Simulation summary

r2SCAN meta-GGA run on Pt2Mo-type VNi2 in Immm, (010) surface, 7.1 Å film finished: electron work function = 4.5 eV
SCAN run on OsSbSe in P2_1/c, #14, (001) surface, 8.9 Å film finished: electron work function = 4.8 eV
GGA-PBE run on GeSiC in C2/m, #12, (010) surface, 3.4 Å film (remark: doubtful) finished: electron work function = 3.8 eV
optB88-vdW run on WMoTe4 (tungsten molybdenum telluride) in Pmn2_1, #31, isolated sheet, 1 layer (remark: doubtful: the result may have an error that comes from the set-up or the analysis) finished: electron work function = 4.6 eV
GGA-PBE run on β-Sn in I41/amd, (101) surface, 22.7 Å film finished: electron work function = 4.1 eV [expt.: Sn (I41/amd): work function = 4.42 eV]
GGA-PBEsol run on MnP-type tungsten monophosphide in Pnma, #62, (001) surface, 12.5 Å film finished: electron work function = 4.9 eV
r2SCAN meta-GGA run on C49 titanium disilicide in Cmcm, #63, (001) surface, 7.1 Å film finished: electron work function = 4.5 eV [expt.: TiSi2 (Fddd): work function = 3.95 eV]
GGA-PBE run on PtZnSn2 intermetallic in P-3m1, #164, (10-10) surface, 3.8 Å film finished: electron work function = 4.2 eV
GGA-PBE run on calcium monosilicide, film with its surfaces parallel to the (001) planes, about 10 Å thick finished: electron work function = 3.4 eV
GGA-PBE run on PdNiGeSi in Pmn2_1, #31, (100) surface, 6.7 Å film finished: electron work function = 4.5 eV
GGA-PBE run on NbW in Cmmm, (010) surface, 6.8 Å film finished: electron work function = 4.7 eV
rev-vdW-DF2 run on ferrous selenide in P4/nmm, #129, isolated sheet, 1 layer (remark: doubtful) finished: electron work function = 4.5 eV [expt.: FeSe (P4/nmm): work function = 5.05 eV (on the (001) face, by laser photoemission, on a cleaved crystal)]
PBE+D4 run on Bi2Sb2S3Te3, substitutional Br impurity at the S site (next to 3 Sb) in a sheet, 1 in 6 (remark: doubtful) finished: electron work function = 4.4 eV
DFT-LDA run on Nb2Cr2CN in P4mm, #99, (110) surface, 6.4 Å film (remark: doubtful) finished: electron work function = 4.4 eV
GGA-PBE run on TiMoTe4 (titanium molybdenum telluride), isolated sheet finished: electron work function = 5.1 eV
GGA-PBEsol run on CoNi intermetallic in R-3m, #166, (10-10) surface, 4.9 Å film finished: electron work function = 4.8 eV
optB88-vdW run on iridium ditelluride in P-3m1, #164, (10-10) surface, 6.8 Å film finished: electron work function = 4.8 eV [expt.: IrTe2 (P-3m1): work function = 5.3 eV (single crystal, (001) face, 298 K, photoemission secondary-electron edge)]
DFT-LDA run on Co3Pd4 intermetallic in C2/m, #12, (100) surface, 10.5 Å film finished: electron work function = 5.1 eV
r2SCAN meta-GGA run on Pt3Zn intermetallic, film with its surfaces parallel to the (111) planes, about 9 Å thick, with Li for the outermost Zn finished: electron work function = 4.9 eV
GGA-PBE run on NbWS4 in Pmma, sheet, 1 layer finished: electron work function = 5.9 eV
DFT-LDA run on MoRu intermetallic in P-6m2, #187, (11-20) surface, 5.5 Å film finished: electron work function = 4.7 eV
PBE+D3(BJ) run on AuCu3Sn4 intermetallic in P-3m1, #164, (10-10) surface, 3.6 Å film finished: electron work function = 4.2 eV
DFT-LDA run on In2Bi in P-6m2, (11-20) surface, 8.1 Å film finished: electron work function = 4.0 eV
GGA-PBEsol run on ZrTiSi2 (zirconium titanium silicide) in Pmc2_1, #26, (010) surface, 5.1 Å film finished: electron work function = 4.0 eV
GGA-PBEsol run on RuNiSi2 in Pmn21, (100) surface, 6.0 Å film finished: electron work function = 4.8 eV
HSE06 hybrid DFT run on tantalum(III) nitride, film with its surfaces parallel to the (11-20) planes, about 9 Å thick, with W for the outermost Ta (remark: doubtful: this k-mesh is coarse for a metal) finished: electron work function = 4.9 eV
DFT-LDA run on MoS2, Cl substituting for S in a sheet, 12.5% Cl (remark: doubtful) finished: electron work function = 4.3 eV
GGA-PBEsol run on TaWMo3 intermetallic in Cm, #8, (010) surface, 6.7 Å film finished: electron work function = 4.8 eV
PBE+D3(BJ) run on ZrSnSe2Te2 in Pm, #6, isolated sheet, 2 layers (remark: doubtful) finished: electron work function = 5.4 eV
GGA-PBEsol run on C40 moly disilicide, (0001) surface, 8.8 Å film finished: electron work function = 4.3 eV [expt.: MoSi2 (I4/mmm): work function = 4.73 eV]
r2SCAN meta-GGA run on W2MoSi6 (tungsten molybdenum silicide), film with its surfaces parallel to the (001) planes, about 10 Å thick ({100} on the underlying tetragonal axes), with Ta for the outermost W finished: electron work function = 5.0 eV
rev-vdW-DF2 run on WGeSi in I4mm, #107, (110) surface, 9.2 Å film finished: electron work function = 4.7 eV